DFT results

Task: estimate the DFT-PBEsol result for a (10-10) slab of 6H-ZnS (4.4 Å film).
Answer: average nearest-neighbour interatomic distance 2.178 Å, extent of the slab's atomic coordinates along the surface normal 3.895 Å and smallest interatomic separation 2.069 Å

Task: estimate the DFT (LDA) result for GePtS2Se2 (P2/m) (remark: doubtful: it includes the strain energy of another functional's geometry).
Answer: enthalpy of formation -0.37 eV per atom

Q: What does DFT-r2SCAN give for Cd2Zn3S3Te2 (R3m)?
A: The length of lattice vector a is 4.160 Å and the unit-cell edge length c is 50.83 Å.

Q: What does DFT-PBE give for the (11-20) surface of Ti2CN (R-3m) (6.1 Å film)?
A: The surface formation energy is 3.09 J/m^2.

Q: What does PET-MAD-S 1.6+D3(BJ) (machine-learned potential) give for a sheet of InGaSeTe (P3m1) (3 layers)?
A: The cleaving energy is 0.30 J/m^2.

Task: estimate the DFT-PBEsol result for a (100) slab of Pd2GeSi (Pmma) (9.8 Å film).
Answer: workfunction 4.75 eV

Task: estimate the DFT-r2SCAN result for a sheet of Ge3H.
Answer: EA 4.16 eV

Task: estimate the DFT-PBE result for a C-for-N substitution (C_N) in La2NP (R-3m) (under +1% of biaxial strain in the (0001) plane ({111} on the underlying cubic axes), 1 in 7).
Answer: energy of substitution 3.07 eV

Task: estimate the DFT-PBEsol result for a neutral Fe-on-S antisite (Fe_S) in FeAsS (P2_1/c) (36-atom cell).
Answer: computed HOMO-LUMO energy gap ΔE_HL 0.159 eV

Task: estimate the DFT (LDA) result for Ta substituting for Zr in C15 ZrFe2 (Fd-3m) (25% Ta).
Answer: DOS near E_F (about ±0.4 eV) 1.310 states/eV per atom, spin polarization near E_F -15.34 %, net spin magnetic moment per cell 8.392 μB and largest on-site spin moment 1.222 μB

Q: What does DFT-PBE give for In3GaN4 (P-43m) (remark: doubtful: it includes the strain energy of another functional's geometry)?
A: The energy of mixing ΔE_mix (reference states: InN and GaN, both in space group F-43m) is 25.06 meV atom⁻¹.

Q: What does HSE06@PBE give for a (0001) slab of hexagonal diamond Si (P6_3/mmc) (15.9 Å film, hydrogen-capped)?
A: The computed electronic band gap is 1.24 eV.
Measurements on bulk Si (4-layer polytype, P63/mmc) find a band gap of 1.2 eV (optical transmission).

Task: estimate the revPBE result for a Si-for-Al substitution (Si_Al) in AlTaO4 (I4_1md) (1 in 6) (remark: doubtful).
Answer: net spin magnetic moment per cell 0.111 μB and largest on-site spin moment 0.067 μB

Q: What does DFT-PBEsol give for Ba2Ca2TiRuO8 (Amm2)?
A: The DOS near E_F (about ±0.4 eV) is 0.250 states/eV per atom, the spin polarization near E_F is -75.78 % and the largest on-site spin moment is 1.346 μB.

Task: estimate the DFT-PBE result for Zr3GeO8 (I-42m).
Answer: length of lattice vector a 5.039 Å and unit-cell edge length c 10.56 Å
Experiment gives it a = 5.005, c = 10.55 Å (neutron diffraction).

Task: estimate the DFT (LDA) result for K4Ta2Sb2O11N (P4mm) (middle pair).
Answer: net spin magnetic moment per cell 2 μB and largest on-site spin moment 1.405 μB